Calculated properties

Task: estimate the PBE0@PBE result for CaF2 [Fm-3m].
Answer: calculated energy gap 9.99 eV
As measured, CaF2 (Fm-3m) has a band gap of 12.0 eV (298 K).

Task: estimate the LAK result for Tl3VSe4 [I-43m] (-4.5% biaxial strain in the (001) plane).
Answer: calculated energy gap 1.49 eV

Task: estimate the GW (G₀W₀@PBE) result for AlBN2 [R3m].
Answer: calculated energy gap 4.59 eV

Q: What does DFT (PBE) give for Hf5NbCN5 [P3m1] (at 16 GPa)?
A: The calculated energy gap is 0.00 eV.

Q: What does HSE03 give for BaBeSe2 [P3m1]?
A: The calculated energy gap is 1.50 eV.

Task: estimate the AM05 result for ordered Zr0.5Ti0.5H [Pmmm] (+3% uniaxial strain along [010]).
Answer: calculated energy gap 0.00 eV

Task: estimate the HSE06@PBE result for Cs2Pb2Cl3Br3 [Pmmm] (+0.8% uniaxial strain along [010]).
Answer: calculated energy gap 2.07 eV
Experiment gives unstrained CsPbBr1.5Cl1.5 (alloy, Pnma) a band gap of 2.6 eV (diffuse reflectance).

Task: estimate the DFT (PBE) result for β1-NiZn [P4/mmm] (+3% uniaxial strain along [100]).
Answer: calculated energy gap 0.00 eV

Q: What does DFT (PBEsol) give for LuTaO4 (lutetium orthotantalate) [P-4m2]?
A: The calculated energy gap is 2.00 eV.

Task: estimate the optB88-vdW result for BaZrO3 (BZO) [Pm-3m] (on the lattice of BaTiO3).
Answer: calculated energy gap 3.42 eV
Experimentally, unstrained BaZrO3 (perovskite, Pm-3m) has a band gap of 5.0 eV (powder, optical spectroscopy).

Q: What does HSEsol give for AlB3N2As2 [Pmm2]?
A: The calculated energy gap is 0.92 eV.

Q: What does rev-vdW-DF2 give for NbW2MoSe8 [Pmm2] (+2% uniaxial strain along [001])?
A: The calculated energy gap is 0.00 eV.

Task: estimate the DFT (PBEsol) result for In4Sb3P [P-43m] (on the lattice of In4Sb3As).
Answer: calculated energy gap 0.00 eV

Q: What does hybrid DFT (HSE06) give for V2SbTe2 [P63/mmc]?
A: The calculated energy gap is 0.00 eV.

Task: estimate the mBJ result for TaNb3P4 [P1].
Answer: calculated energy gap 0.00 eV

Task: estimate the HSE06@PBE result for ZnSiO3 [Ibam] (-0.5% uniaxial strain along [010]).
Answer: calculated energy gap 5.41 eV